Task: estimate the r2SCAN result for YPb2Sn (Cmcm).
Answer: theoretical density 9.00 g/cm3, E_coh per atom 3.66 eV atom⁻¹ and Fermi-level density of states 0.442 per eV per atom

Task: estimate the HSE06 result for GaAsO4 (No. 12).
Answer: formation energy -1.46 eV atom⁻¹
Experiment gives GaAsO4 (P3121) a formation enthalpy of -240.6 kcal/mol, or -1.739 eV/atom (298 K).

Task: estimate the r2SCAN+rVV10 result for TiS2 (No. 194).
Answer: magnetization M 0.00 μB per atom

Q: What does r2SCAN give for ScMg2Rh3 (P-3m1)?
A: The bulk modulus B0 is 136 GPa.

Q: What does r2SCAN give for TiMgBiLaO6 (No. 146)?
A: The theoretical density is 6.88 g/cm3, the energy above the lowest-energy combination of other phases is 11 meV/atom and the E_coh per atom is 5.87 eV atom⁻¹.

Q: What does HSE06 give for Cd2PoSe (No. 122)?
A: The formation energy is -0.57 eV atom⁻¹.

Q: What does r2SCAN give for Sc23AuSe24S24 (No. 1)?
A: The magnetization M is 0.00 μB per atom.

Q: What does r2SCAN give for SnCrNaO4 (No. 26)?
A: The theoretical density is 5.57 g/cm3, the energy above the lowest-energy combination of other phases is 16 meV/atom and the E_coh per atom is 4.83 eV atom⁻¹.

Task: estimate the r2SCAN result for Ga4ZnCdSe4S4 (No. 111).
Answer: donor level depth EC − ED (hydrogenic model) 33.1 meV, effective Bohr radius of a hydrogenic donor 23.3 Å and ε_static (point-charge screening) 9.4

Q: What does HSE06 give for InTl3O6 (No. 148)?
A: The calculated lowest direct bandgap is 0.89 eV, the calculated band gap including spin-orbit coupling is 0.85 eV, the theoretical density is 9.60 g/cm3 and the energy above the lowest-energy combination of other phases is 20 meV/atom.

Task: estimate the r2SCAN result for the Sn4In2Fe4Mn2Sc (001) surface (No. 65).
Answer: E_vac − EF 4.55 eV

Task: estimate the r2SCAN+rVV10 result for SnPtZr (No. 216).
Answer: average volume per atom 21.4 A^3/atom

Q: What does r2SCAN give for a dilute O solute in Sc3Ti3C4 (P-3m1)?
A: The enthalpy of solution of O substituting for C is -7.72 eV, the solution energy of O on the C site at saturation is -0.88 eV and the O_C defect relaxation volume ΔV_rel is -6.0 Å^3.

Q: What does HSE06, as a correction to r2SCAN+rVV10 give for the Cd5ZnOHS5Cl (001) surface (No. 11)?
A: The HSE06 ionisation potential (IP) is 7.63 eV and the electron affinity χ of the lowest-energy surface calculated with HSE06 is 5.21 eV.

Q: What does G0W0 with spin-orbit coupling give for Sr3GeN3 (No. 148)?
A: The calculated band gap Eg is 0.94 eV.

Task: estimate the r2SCAN result for helium in an interstitial position in Nb2Ta7KC9 (No. 123).
Answer: binding energy of a single interstitial He atom -0.69 eV, change in cell volume induced by one extra helium atom 1.1 Å^3 and M_tot(host cell + one He atom) − M_tot(host cell) 0.00 μB

Task: estimate the r2SCAN result for the (010) surface of YHf2Au7 (Pmmn).
Answer: γ_surf 1.33 J/m2

Q: What does r2SCAN+U give for RuTi11O24 (No. 21) (remark: the magnetic order is undecided)?
A: The largest atomic magnetic moment is 1.14 μB, the saturation magnetic polarisation Js is 0.06 T and the energy of the lowest non-ferromagnetic order relative to the ferromagnetic state is 0.0 meV per magnetic atom.

Q: What does r2SCAN+rVV10 give for the GaLa2N3 (010) surface (No. 15) (against: GaN) (remark: about 1.5 eV more on a face of like energy)?
A: The semilocal ionisation potential IP = E_vac − EV is 2.51 eV and the E_vac − E_CBM (semilocal DFT) is 0.44 eV.

Q: What does r2SCAN give for TaN (No. 187)?
A: The average volume per atom is 11.3 A^3/atom.
When TaN (P6/mmm) is measured, the volume is 11.31 Å³/atom (diffraction).

Task: estimate the r2SCANh result for ZnBeSi2N4 (I-4).
Answer: calculated band gap Eg 4.78 eV

Q: What does PBE0 give for Ga6Y17GdO36 (No. 8)?
A: The calculated band gap Eg is 6.18 eV.

Task: estimate the HSE06 result for Al4LiCsSb2Te4 (No. 5).
Answer: calculated band gap Eg 1.90 eV

Q: What does PBEsol give for Pd3Cs2S4 (No. 69)?
A: The average volume per atom is 26.0 A^3/atom.
Measurements on Pd3Cs2S4 (C2/m) find a volume of 25.94 Å³/atom (diffraction).

Task: estimate the HSE06 result for Cs2SiAsP (No. 12).
Answer: calculated band gap Eg 1.88 eV

Task: estimate the HSE06 result for rhombohedral perovskite TiHgO3 (No. 161).
Answer: calculated lowest direct bandgap 2.82 eV

Q: What does r2SCAN give for the ZrSi2-type LuGe2 (010) surface?
A: The γ_surf is 1.40 J/m2.

Q: What does r2SCAN give for the Pt2FeV (101) surface (No. 123)?
A: The E_vac − EF is 4.62 eV.

Task: estimate the r2SCAN result for NbCuCs2Te4 (No. 70).
Answer: bulk modulus B0 14 GPa

Task: estimate the r2SCAN result for Sc8TlSe3S9 (No. 8).
Answer: formation energy -2.02 eV atom⁻¹

Q: What does HSE06, as a correction to r2SCAN+rVV10 give for the (001) surface of CaV2O6 (I4/mmm)?
A: The HSE06 ionisation potential (IP) is 8.84 eV and the electron affinity χ of the lowest-energy surface calculated with HSE06 is 6.79 eV.

Task: estimate the r2SCAN result for TaMoB (Fmmm).
Answer: formation energy -0.46 eV atom⁻¹